First-principles data

Zn3Hg3SSe5 [P3m1, trigonal], (0001) in-plane biaxial strain of +2.4% / Stillinger-Weber (force field) / atomic volume 25.5 Å³ per atom
TiPt4Al3 [P4/mmm] / HSE06 / calculated energy band gap 0.00 eV
LuCsTe2 [P63/mmc, hexagonal] / BEEF-vdW / electron effective mass 0.47 m0
Bi6SeTe8 [P3m1, trigonal] / HSE06 / calculated energy band gap 0.74 eV
Sn3Hf2S4Se6 [P3m1, trigonal], ε_biax = +1.5% in the (0001) plane, all other strains zero / HSE06+D3(BJ) / calculated direct band gap 1.829 eV
α-strontium metasilicate / r2SCAN / atomic volume 15.0 Å³ per atom [measured: volume 14.87 Å³/atom (293 K, diffraction)]
C10H8BrNO2S [P-1, triclinic] / r2SCAN+D3(BJ) / atomic volume 11.6 Å³ per atom
C4H8N2O2Se [P-1, triclinic], -3% strain applied along the [010] axis / r2SCAN+D3(BJ) (remark: doubtful) / directionally averaged hole effective mass (harmonic mean) 3.522 m0